NiMnAs (P63mc, no. 186) by r²SCAN -> formation energy from the elements -0.4 eV atom⁻¹
Hf3ScN5 (Cm, no. 8) by r²SCAN -> theoretical density 9.32 g/cm3, ΔE vs. competing phases 41 meV per atom, E_coh per atom 7.13 eV atom⁻¹
Ag2SiO3 (P212121, no. 19) by r²SCAN -> B0 98 GPa
Zr3YO3N3 (I213, no. 199) by r²SCAN -> volume 14 Å3/atom
Cu5Ca2O7 (P2/m, no. 10) by r²SCAN+U+rVV10 -> shear modulus 50 GPa, E 133 GPa
Cs8VAs14O3F (P1), (010) surface by r²SCAN+rVV10 (remark: perhaps lowered by a distortion) -> surface formation energy 0.2 J m-2
Rb2Se2O7 (P1, no. 1) by r²SCAN -> net magnetic moment μ 0.0 Bohr magnetons per atom
GaMo3C2 (Pmc21, no. 26) by r²SCAN -> formation energy from the elements 0.0 eV atom⁻¹
TaSc2CuN4 (P21/m, no. 11) by r²SCAN -> volume 12 Å3/atom
Al3La (Cmcm, no. 63) by r²SCAN -> formation energy from the elements -0.5 eV atom⁻¹; vs expt.: Al3La (P63/mmc): formation enthalpy = -176 kJ/mol (powder, direct calorimetry)
Mg2LuH7 (C2221, no. 20), spin polarization neglected by r²SCAN+rVV10 -> calculated VBM–CBM gap 2.7 eV
SnZnAg2S3 (Cc, no. 9) by r²SCAN+rVV10 -> volume 21 Å3/atom
Cd5TiK (P3m1, no. 156) by r²SCAN -> theoretical density 6.33 g/cm3, ΔE vs. competing phases 66 meV per atom, E_coh per atom 1.60 eV atom⁻¹, DOS at the Fermi level 0.46 per eV per atom
Mn3MoC (P4/mmm, no. 123) by r²SCAN -> max. atomic moment 4.05 μ_B, net magnetization 0.54 T, magnitude of the spin polarisation of the Fermi-level density of states 70 %, energy by which FM order is favored over the best competing order -278 meV per magnetic atom
La2Ni2Se5 (Pnma) by r²SCAN+rVV10 -> formation energy from the elements -1.4 eV atom⁻¹
Mg2Sc2O5 (P63/mmc) by r²SCAN -> volume 12 Å3/atom
AlMn4Ti4 (P3m1, no. 156) by r²SCAN -> formation energy from the elements -0.2 eV atom⁻¹
Ti2ScN2 (Immm, no. 71) by PBEsol+DMFT at 600 K -> relative DMFT spectral weight of the magnetic ions at the poorer gap edge (taken as 0 for no gap or a gap set by a wide band) 0.00 %
Ge3As2Se3 (P-1, no. 2) by r²SCAN+rVV10 -> net magnetic moment μ 0.0 Bohr magnetons per atom
Na3BP2O8 (C2/c), (001) surface, another cut by r²SCAN (remark: may be polar) -> surface formation energy 1.0 J m-2
MnGe (P63/mmc) by r²SCAN+DMFT at 600 K with a fixed double counting -> relative DMFT spectral weight of the magnetic ions at the poorer gap edge (taken as 0 for no gap or a gap set by a wide band) 0.00 %
CaF2-type NiSi2(110) surface, spin polarization neglected by r²SCAN -> E_vac − EF 4.6 eV; vs expt.: NiSi2 (Fm-3m): work function = 5.03 eV
NbO4SeF (P212121, no. 19) by r²SCAN+rVV10 -> theoretical density 4.13 g/cm3, ΔE vs. competing phases 3 meV per atom, E_coh per atom 5.20 eV atom⁻¹
Re4Ge3 (I-43d) by r²SCAN -> volume 15 Å3/atom
TcVO4 (I41md, no. 109) by r²SCAN+U (remark: not an altermagnet) -> transport spin polarization for the optimal current direction 0.00 %, maximum altermagnetic splitting ΔE_max 0.00 eV, average altermagnetic spin splitting 0.000 eV
Y3CoFe3O10 (C2/m) by r²SCAN -> net magnetic moment μ 0.0 Bohr magnetons per atom
Sn3Li8Na4Te2S10 (C2, no. 5) by HSEsol -> calculated minimum direct energy gap 1.68 eV, theoretical density 2.91 g/cm3
TiSe2 (R-3m) by r²SCAN+rVV10 -> theoretical density 5.01 g/cm3, ΔE vs. competing phases 11 meV per atom, E_coh per atom 4.73 eV atom⁻¹, DOS at the Fermi level 0.18 per eV per atom; vs expt.: TiSe2 (P-3m1): cohesive energy = 4.49 eV per atom (heats of formation); TiSe2 (hexagonal, P-3m1): density = 5.26 g/cm³
hexagonal Rb2GeF6 (P63mc, no. 186) by r²SCAN -> ion-clamped dielectric constant (r²SCAN) 2.02
MgBaSb2 (P-6m2, no. 187), start: HSE06 by G0W0 from HSE06 with spin-orbit coupling -> G0W0 class margin 0.14 eV
GaLaSr2S5 (P-1, no. 2) by r²SCAN -> volume 26 Å3/atom
GaFeCu2Te4 (P-4m2, no. 115) by HSE06 -> calculated minimum direct energy gap 0.96 eV, calculated band gap in the presence of spin-orbit coupling 0.86 eV